CaAlF5 in P21/c, No. 14 was studied in r²SCAN, where its cell volume per atom equals 12.9 Å³/atom. When CaAlF5 (C2/c) is measured, the volume is 13.09 Å³/atom (diffraction). Within r2SCAN+U, LuFeO3 in Cmcm, No. 63 is found to have a calculated bandgap of 1.97 eV. In experiments on LuFeO3 (orthorhombic), the optical gap is 2.06 eV (powder, direct, UV-vis Tauc plot).